HSE06 gives Fe migration by the interstitial mechanism in LaAlO3 (R-3c) (rhombohedral, charge 0) (remark: At the highest saddle the closed shell isn't the lowest electronic state; If the spin changes on the way, to 2 unpaired electrons, the barrier in r2SCAN could be as low as 1.96 eV; If the spin changes on the way, to 2 unpaired electrons, the barrier in HSE06 could be as low as 1.80 eV) a migration barrier (in all three dimensions) of 2.37 eV. r2SCAN with HSE06 band edges predicts that O vacancy in SrMgB2O5 (P21/c) (site 4e at 0.15 0.62 0.87) has a unpaired electrons (charge +2) of 0.00, a unpaired electrons (charge 0) of 0.00, a unpaired electrons (charge -1) of 1 and a unpaired electrons (charge -2) of 0.00. r2SCAN+rVV10 with HSE06 band edges gives Cd vacancy in CdIn4As4Se (R3m) (in the growth that favours it most) (remark: further charges may be stable) a formation energy with Fermi level in mid gap of 1.85 eV. HSE06 gives Fe substituting for Ga in beta-gallium oxide (C2/m) (remark: shallow levels aren't counted) a highest stable charge of 1 e and a lowest stable charge of -1 e. When AgInS2 (I-42d) is measured, the volume is 24.16 Å³/atom (diffraction). r2SCAN predicts that chalcopyrite AgInS2 (I-42d) has a volume of 24.6 Å³/atom. DD-RSH-CAM predicts that a La-on-Al antisite in La<sub>4</sub>Al<sub>2</sub>O<sub>9</sub> (P2<sub>1</sub>/c) (site 4e at 0.15 0.19 0.62) has a transition level above valence band (+2/0) of 2.04 eV, a transition level below conduction band (+2/0) of 5.17 eV, a transition level above valence band (0/-1) of 6.08 eV, a transition level below conduction band (0/-1) of 1.13 eV, a transition level above valence band (-1/-2) of 6.47 eV and a transition level below conduction band (-1/-2) of 0.74 eV. r2SCAN+rVV10 predicts that the (021) face of ScSe<sub>5</sub> (Cmcm) (top layer Se, then Se, Sc, Se and Se) has a tensile surface stress averaged over directions of -0.7 N/m. r2SCAN+rVV10 with HSE06 band edges predicts that N substituting for Te in CaAgSbTe<sub>3</sub> (P2<sub>1</sub>/m) (site 2e at 0.58 0.25 0.34) has a transition level above valence band (0/-1) of 0.00 eV and a transition level below conduction band (0/-1) of 1.21 eV. r2SCAN with HSE06 band edges predicts that P substituting for S in 15R-zinc sulfide (site 3a at 0 0 0.32) (remark: further charges may be stable) has a unpaired electrons (charge 0) of 1 and a unpaired electrons (charge -1) of 0.00. r2SCAN+U gives the (010) surface of Mn2GeO4 (Pbam) (ending in O over Mn, from the bulk band edges) an electron affinity of 3.31 eV. HSE06 gives Si on Hf's site next to interstitial F in monoclinic HfO2 (P21/c) (remark: the host may rearrange around Si_Hf–F_i(0); Si_Hf–F_i can rearrange into a lower defect; the host may rearrange around F_i(0); F_i can rearrange into a lower defect) a binding energy (positive if they attract) (Si_Hf(0) + F_i(0) → Si_Hf–F_i(0)) of 0.90 eV. r2SCAN predicts that the (131) surface of HfZr2NiRh2Al3 (Amm2) (ending in 2 Rh over HfZr) has a work function of 4.20 eV.